Simulation summary

Compound, Space group, Case, experiment, Method, Remark, ΔEf [eV/atom]
Hf2N5NbTi2, Cm, -, -, PET-OMat-S (machine-learned potential), -, -1.63
γ-Si3N4, Fd-3m, -, "formation enthalpy -776 kJ/mol (powder, oxide melt drop solution calorimetry)", DFT-PBE, -, -0.95
Br3Cr, -, nanosheet, -, SCAN, doubtful: it includes the strain energy of another functional's geometry, -1.26
O6Pb2TiZr, P4/mmm, -, -, SevenNet-0 (machine-learned potential), -, -2.36
Na2ClI, R-3m, -, -, RPBE, -, -1.53
ZrWTe4, Pc, -, -, DFT-r2SCAN, -, -0.22
Nb3VO8, Cmmm, -, -, DFT-PBEsol, -, -2.64
Ge2O8SiW, P3, -, -, DFT-PBE, doubtful: it includes the strain energy of another functional's geometry, -1.92